Simulation summary

r²SCAN run on chalcopyrite CuGaTe2, substitutional Pd impurity at the Ga site, sublattice concentration 1/10 finished: lattice constant a = 5.992 Å, lattice constant c = 12.11 Å, mean distance from the doped site to its 4 nearest neighbours = 2.617 Å, change in volume per atom = -0.526 %
r²SCAN run on hexagonal Nb3Te4 (space group P63/m) finished: lattice constant a = 10.80 Å, lattice constant c = 3.665 Å, density = 7.082 g/cm³, mean distance to the nearest neighbour = 2.806 Å, mean distance from Nb to its 8 nearest neighbours = 2.892 Å; vs observed: a = 10.671, c = 3.647 Å (X-ray powder diffraction)
r²SCAN run on trigonal Ga12Al4AsN13P2 (space group P3m1), middle pair finished: lattice constant a = 6.582 Å, lattice constant c = 21.68 Å, shortest distance between the two As atoms = 4.597 Å
r²SCAN run on tetragonal Ni3GeSe4 (space group I-42m) finished: lattice constant a = 5.402 Å, lattice constant c = 10.81 Å, density = 5.946 g/cm³, mean distance to the nearest neighbour = 2.320 Å, shortest distance between two atoms = 2.299 Å
r²SCAN run on monoclinic La6P5S (space group C2/m), substitutional Y impurity at the La site (site 2 of 2), sublattice concentration 1/18 finished: lattice constant a = 7.374 Å, lattice constant b = 12.77 Å, lattice constant c = 7.374 Å, mean distance from the doped site to its 6 nearest neighbours = 2.937 Å, change in volume per atom = -0.983 %
r²SCAN run on rhombohedral Ga7P6As (space group R3), substitutional Sb impurity at the P site (site 1 of 2), sublattice concentration 1/12 finished: lattice constant a = 10.34 Å, lattice constant c = 9.575 Å, mean distance from the doped site to its 4 nearest neighbours = 2.572 Å, change in volume per atom = 2.606 %
r2SCAN+D3(BJ) run on CuC2N3 (space group Cmcm) finished: lattice constant a = 3.391 Å, lattice constant b = 5.822 Å, lattice constant c = 15.62 Å; vs observed: a = 3.563, b = 6.111, c = 15.259 Å (293 K, powder X-ray diffraction, on the paper's own axes)
r²SCAN run on trigonal CoAu3Al6 (space group P3m1) finished: lattice constant a = 4.238 Å, lattice constant c = 10.46 Å, density = 8.284 g/cm³, mean distance to the nearest neighbour = 2.488 Å, shortest distance between two atoms = 2.360 Å